{"formula": "YSc4N5", "sg": "R-3m", "case": "C_N defect (site 1 of 3), 1 in 15", "xc": "DFT (PBEsol)", "remark": "doubtful", "net magnetic moment of the simulation cell (spin only) [μ_B]": 0.318, "maximum site-projected spin moment [μ_B]": 0.086}
{"formula": "SnSi2", "sg": "Cm", "xc": "PBE+D3(BJ)", "V/N [Å³ per atom]": 24.6}
{"formula": "copper chromium disulfide", "sg": "R3m", "xc": "SevenNet-l3i5 (machine-learned potential)", "formation enthalpy [eV/atom]": -0.54}
{"formula": "ordered Al1.5Ga0.5O3", "sg": "R-3", "xc": "DFT (PBEsol)", "remark": "doubtful: it includes the strain energy of another functional's geometry", "alloy formation enthalpy from the R-3 parent compounds Al2O3 and Ga2O3 [meV/atom]": 10.65}
{"formula": "HfTiNbN3 (110)", "sg": "I4mm", "case": "4.4 Å film", "xc": "DFT (PBEsol)", "average nearest-neighbour interatomic distance [Å]": 2.107, "extent of the slab's atomic coordinates along the surface normal [Å]": 2.445, "min. internuclear distance [Å]": 2.091}
{"formula": "Zn6SeS2Te3", "sg": "P31m", "xc": "DFT (PBEsol)", "effective mass of electrons [m_e]": 0.11}
{"formula": "rubidium iron molybdate (10-10)", "sg": "P-3m1", "case": "14.6 Å film", "xc": "PBEsol+U", "net magnetic moment μ [μB/atom]": 0.42}
{"formula": "BeSnP2", "sg": "I-42d", "xc": "r2SCAN+D3(BJ)", "elastic stiffness c33 [GPa]": 135.5, "elastic stiffness c44 [GPa]": 68.96, "polycrystalline Poisson's ratio ν (Hill average)": 0.220, "polycrystalline longitudinal sound velocity [km s⁻¹]": 6.234, "transverse sound velocity v_t of the polycrystalline aggregate [km s⁻¹]": 3.735, "Debye temperature Θ_D from the average sound velocity [K]": 456.6}
{"formula": "chalcopyrite copper indium telluride (110)", "case": "4.5 Å film", "xc": "DFT (PBEsol)", "theoretical minimum direct energy gap [eV]": 1.042, "experimental value": "bulk CuInTe2 (I-42d): band gap 0.93 eV (polycrystal, 295 K, diffuse reflectance)"}
{"formula": "alpha-CsCl", "sg": "Pm-3m", "case": "neutral Cl vacancy, 32-atom cell", "xc": "DFT (PBEsol)", "net magnetic moment of the simulation cell (spin only) [μ_B]": 1.002, "maximum site-projected spin moment [μ_B]": 0.011}
{"formula": "zirconium nitride chloride", "sg": "R-3m", "case": "Se_Cl defect, 1 in 8", "xc": "PBE+D3(BJ)", "net magnetic moment of the simulation cell (spin only) [μ_B]": 0.967, "maximum site-projected spin moment [μ_B]": 0.299}
{"formula": "silicon carbide", "sg": "Cm", "case": "B_C defect (next to 2 C and 2 Si), 1 in 15", "xc": "LAK", "near-Fermi-level density of states (DOS, window half-width ≈ 0.4 eV) [states/eV per atom]": 0.042}
{"formula": "ordered Hf0.5Zr0.5SSe", "sg": "Cm", "case": "2D slab, 2 layers", "xc": "optB88-vdW", "theoretical energy band gap [eV]": 0.71}
{"formula": "BiSb3S2Te4", "sg": "Cm", "case": "neutral S vacancy (next to 3 Sb), 30-atom cell", "xc": "PBE+D3(BJ)", "mean outward NN displacement Δr around the defect [Å]": -0.075, "maximum host-atom displacement [Å]": 0.114}
{"formula": "WGeSi", "sg": "I4mm", "case": "neutral V_W defect, 27-atom cell, from the pure elements", "xc": "DFT (PBEsol)", "formation energy [eV]": 2.38}
{"formula": "ordered MoS0.5Se1.5", "sg": "P3m1", "case": "neutral Se_Mo defect (next to 6 Se), 24-atom cell, from the pure elements", "xc": "PET-OMat-S (machine-learned potential)", "remark": "doubtful: it includes the strain energy of another functional's geometry", "formation energy [eV]": 5.02}
{"formula": "aluminium oxychloride", "sg": "Pmmn", "case": "2D slab, 1 layer", "xc": "HSE06@PBE", "theoretical energy band gap [eV]": 7.50}
{"formula": "copper iodide", "sg": "P3m1", "case": "2D slab, 3 layers", "xc": "PBE+D3(BJ)", "cleaving energy [J m⁻²]": 0.34}
{"formula": "rock-salt scandium mononitride", "case": "O_N defect, 3.7% O", "xc": "mBJ", "theoretical largest gap near E_F [eV]": 1.023, "theoretical ε(lowest unoccupied) − ε(highest occupied) [eV]": 0.000, "experimental value": "undoped ScN (rock salt, Fm-3m): band gap 1.2 eV (ARPES)"}
{"formula": "MgAlInS4", "sg": "Imma", "xc": "DFT (PBE)", "formation enthalpy [eV/atom]": -0.99}
{"formula": "ordered HfTa0.5Nb0.5N2", "sg": "P3m1", "case": "W_Ta defect, 1 in 4", "xc": "DFT (PBE)", "near-Fermi-level density of states (DOS, window half-width ≈ 0.4 eV) [states/eV per atom]": 0.257}
{"formula": "In2SeS", "sg": "P3m1", "xc": "PBE+D3(BJ)", "hole conductivity effective mass (directional harmonic mean) [m_e]": 0.171}
{"formula": "CsCNS", "sg": "Pnma", "case": "(100) surface, 15.9 Å film", "xc": "HSE06@PBE", "theoretical energy band gap [eV]": 5.16}
{"formula": "magnesium germanium nitride", "sg": "P3m1", "case": "Sn_Ge defect, 1 in 9", "xc": "DFT (PBEsol)", "lattice parameter a [Å]": 3.232, "lattice parameter c [Å]": 5.388, "d_avg (doped site to nearest atom) [Å]": 1.962, "change in cell volume per atom [%]": 1.801}
{"formula": "NiFe", "sg": "Pmma", "case": "(001) surface, 17.2 Å film", "xc": "DFT (PBEsol)", "electron work function [eV]": 4.62}
{"formula": "Ga2AlN3", "sg": "P63mc", "case": "neutral V_Al defect, 48-atom cell", "xc": "HSE06+D3(BJ)", "remark": "doubtful", "theoretical largest gap near E_F [eV]": 1.294, "experimental value": "Ga2AlN3 (alloy, P63mc): band gap 4.09 eV (film, photoluminescence peak)"}
{"formula": "CrCTe", "sg": "Pmn21", "case": "(100) surface, 8.5 Å film", "xc": "AM05", "net magnetic moment μ [μB/atom]": 0.67}
{"formula": "In5GaAlN7", "sg": "R3m", "case": "neutral V_N defect (site 4 of 7), 42-atom cell", "xc": "DFT (PBE)", "theoretical largest gap near E_F [eV]": 0.306, "theoretical ε(lowest unoccupied) − ε(highest occupied) [eV]": 0.000}
{"formula": "β-brass (CuZn)", "sg": "Pm-3m", "case": "Al substituting for Zn, 1 in 16", "xc": "PET-OMAD-S (machine-learned potential)", "ΔE_sub [eV]": -0.33}
{"formula": "BaPb3", "sg": "R-3m", "xc": "PBE+D3(BJ)", "near-Fermi-level density of states (DOS, window half-width ≈ 0.4 eV) [states/eV per atom]": 0.443}
{"formula": "HfSnS4", "sg": "P3m1", "case": "Se_S defect (site 2 of 4), 1 in 16", "xc": "r2SCAN+rVV10", "remark": "doubtful: it includes the strain energy of another functional's geometry", "ΔE_sub [eV]": 0.28}
{"formula": "ordered Mg0.5Zn0.5O", "sg": "R-3m", "case": "In_Zn defect, 1 in 7", "xc": "DFT (PBE)", "lattice parameter a [Å]": 3.081, "lattice parameter c [Å]": 15.06, "average nearest-neighbor distance at the 6-coordinate dopant site [Å]": 2.236, "change in cell volume per atom [%]": 4.345}